Calculations on ScAlO3 (C2/m, #12) with MACE-MPA-0+D3(BJ) (machine-learned potential) yield a formation energy of -3.49 eV/atom.

With PBE, we obtain for AgCuNiSn (F-43m) (remark: without LO-TO splitting) a highest zone-center phonon of 173 cm-1.

Calculations on SrCaBr2Cl2 (R3m, #160) with LDA (VWN) (remark: doubtful: it includes the strain energy of another functional's geometry) yield an energy of mixing from SrCaCl4 and SrCaBr4 in the R-3m structure of 17.09 meV/atom.

With r²SCAN+rVV10, we obtain for Ga3Al2P3As2 (Cm, #8) (remark: doubtful: it includes the strain energy of another functional's geometry) a formation energy of -0.55 eV/atom.

Calculations on a (001)-oriented surface of rutile HfO2 (6.4 Å thick) with HSE06@PBE yield an electron affinity of 1.95 eV. In experiments on HfO2 (phase not stated), the electron affinity is 2.5 eV.

With PBEsol, we obtain for RbBr (Immm, #71) (at a (110) biaxial strain of +3%) a computed widest gap near the Fermi level of 3.943 eV and a computed gap between filled and empty levels of 3.943 eV. In experiments on unstrained RbBr (rocksalt, Fm-3m), the band gap is 7.4 eV.

With r2SCAN, we obtain for a (11-20)-oriented surface of HfNb2VC4 (R3m, #160) (4.7 Å thick) a work function of 3.86 eV.

With rev-vdW-DF2, we obtain for InGa3N4 (Cm) a computed band gap of 0.95 eV. Experimentally, In0.25Ga0.75N (alloy, wurtzite, P63mc) has a band gap of 2.71 eV (film, spectroscopic ellipsometry).

Calculations on a (11-20)-oriented surface of α-LiGaO2 (5.8 Å thick) with HSE06@PBE yield an ionization potential of 7.31 eV.

Calculations on Hf2TiC3 (P-3m1, #164) with LAK yield a density of states within about 0.4 eV of the Fermi level of 0.118 states/eV per atom.

Calculations on a (11-20)-oriented surface of ordered Mg0.5Zn0.5Se (R3m, #160) (6.1 Å thick) with WC yield an ionization potential of 5.85 eV.

With PBE, we obtain for the V_Ga^× defect in In2GaAlP4 (Pmm2, #25) (32-atom supercell) (remark: doubtful: the moment doesn't fit the electron count, so bands are partly filled on this k-mesh) a net spin moment of the cell of 1.889 μB and a largest spin moment on one atom of 0.154 μB.

With PBEsol, we obtain for the V_Ta^× defect in ordered Ta0.2Nb0.8N (P-6m2, #187) (40-atom supercell) a mean outward shift of the defect site's first shell of neighbours of 0.078 Å and a largest shift of a host atom of 0.154 Å.

Calculations on a (11-20)-oriented surface of AgAl3 (P-6m2, #187) (7.2 Å thick) with LDA yield a computed band gap of 0.00 eV.

Calculations on a (110)-oriented surface of zinc-blende SiC (d_slab = 6.2 Å, hydrogen termination) with PBEsol+D3 yield an electron affinity of 2.74 eV.

Calculations on a (100)-oriented surface of MnP-type NiGe (10.8 Å thick) with r2SCAN yield a density of states within about 0.2 eV of the Fermi level of 0.427 states/eV per atom.